Computed values

[DFT-PBEsol] Sc2SnO5, (001) film, about 10 Å thick (on the ordered crystal's own axes), with S for the outermost O: ionization potential = 6.37 eV
[DFT-PBE] trigonal In₂GaP₂Sb (P3m1), (112̄0) surface, 8.5 Å slab: ionization potential = 4.86 eV
[DFT (r2SCAN)] ferroelectric orthorhombic zirconia, (100) surface, 5.3 Å slab (remark: doubtful: the cells may differ in a second way, such as a distortion that only some of them made, so their differences needn't come from the stated change): ionization potential = 7.61 eV
[DFT-PBEsol] rock-salt strontium telluride (Fm3̄m), (110) surface, 7.0 Å slab: ionization potential = 3.79 eV
[hybrid DFT (HSE06)] In2NP (Pmc21), (110) surface, 16.6 Å film: ionization potential = 5.63 eV
[LAK] trigonal Cd₂SSe (P3m1), (112̄0) surface, 6.3 Å slab: ionization potential = 6.25 eV
[DFT-PBEsol] monoclinic La₂SO₆ (C2/c), (001) surface, 7.9 Å slab: ionization potential = 4.96 eV
[r²SCAN+D3(BJ)] MgZn2Te3 (Imm2), (100) surface, 10.9 Å film: ionization potential = 5.60 eV
[r²SCAN+D3(BJ)] monoclinic sodium hydroxide, (010) surface, 5.1 Å slab: ionization potential = 4.44 eV
[DFT (LDA)] GeSSe (P3m1), sheet, 1 layer (remark: doubtful): ionization potential = 5.74 eV
[DFT-PBE] tetragonal germanium dioxide, (001) surface, 8.7 Å slab: ionization potential = 7.05 eV
[r²SCAN+rVV10] monoclinic nickel phosphorus trisulfide (C2/m), 2D form, layer count 1 (remark: not the ground state): ionization potential = 5.66 eV [expt.: NiPS3 (C2/m): ionisation energy = 6.2 eV (UV photoelectron spectroscopy)]
[DFT-PBE] hexagonal gallium phosphide, (101̄0) surface, 10.1 Å slab: ionization potential = 5.26 eV [expt.: GaP (F-43m): ionisation energy = 6.01 eV]
[HSE03] HgCdSe2, (11-20) film, about 9 Å thick, with Te for the outermost Se: ionization potential = 5.79 eV
[HSE06@PBE] wurtzite zinc sulfide, (112̄0) surface, 5.7 Å slab: ionization potential = 7.04 eV [expt.: ZnS (phase not stated): ionisation energy = 7.5 eV (photothreshold)]
[PW91] stishovite (SiO2) (P42/mnm), (001) surface, 5.4 Å film: ionization potential = 8.02 eV [expt.: SiO2 (amorphous): ionisation energy = 9.4 eV]
[HSE06@PBE] AlPO4 (P21), (001) surface, 4.5 Å film: ionization potential = 9.65 eV
[DFT (r2SCAN)] monoclinic lanthanum tantalate (C2/c), (010) surface, 11.4 Å slab: ionization potential = 7.13 eV
[DFT-PBEsol] InGaS2 (Pmn21), (100) surface, 5.7 Å film: ionization potential = 5.60 eV
[RPBE] rhombohedral Hg₂SeTe (R3m), (112̄0) surface, 4.6 Å slab: ionization potential = 4.96 eV
[WC] rhombohedral GaAlNP (R3m), (112̄0) surface, 5.3 Å slab: ionization potential = 5.30 eV
[DFT-PBEsol] CuPt-ordered In2PAs (R3m), (11-20) surface, 4.2 Å film: ionization potential = 5.24 eV
[DFT (r2SCAN)] scandium nitride, thin (001)-oriented layer, thickness ≈ 14 Å, In substituted for the outermost Sc: ionization potential = 4.05 eV
[rSCAN] In₂GaSb₃Te₉, 2D form (remark: doubtful): ionization potential = 5.28 eV
[PBE+D3(BJ)] rhombohedral Zn₂NCl (R3m), 2D form, layer count 1 (remark: doubtful): ionization potential = 4.04 eV
[DFT (LDA)] β-Sn3N4 (P63/m), (0001) surface, 6.9 Å film: ionization potential = 6.12 eV [expt.: Sn3N4 (Fd-3m): ionisation energy = 5.9 eV (film)]
[DFT (r2SCAN)] Li2CuO2 (Immm), (010) surface, 3.7 Å film: ionization potential = 3.52 eV
[PBE+D3(BJ)] chalcopyrite copper indium diselenide (I4̄2d), (110) surface, 6.1 Å slab: ionization potential = 5.10 eV [expt.: CuInSe2 (I-42d): ionisation energy = 5.65 eV (single crystal, (011) face, photoelectron spectroscopy)]
[WC] tetragonal Mg₃F₂Br₄ (I4/mmm), (100) surface, 11.6 Å slab: ionization potential = 7.12 eV
[WC] A-type yttrium oxide (P3̄m1), (0001) surface, 11.8 Å slab: ionization potential = 6.37 eV
[DFT-PBEsol] Ge4SSe2Te, sheet: ionization potential = 4.27 eV
[r²SCAN+rVV10] chalcostibite copper antimony disulfide, (100) surface, 6.0 Å slab: ionization potential = 5.06 eV [expt.: CuSbS2 (Pnma): ionisation energy = 4.98 eV (thermally treated, after in vacuo surface cleaning, residual Na and oxide, XPS)]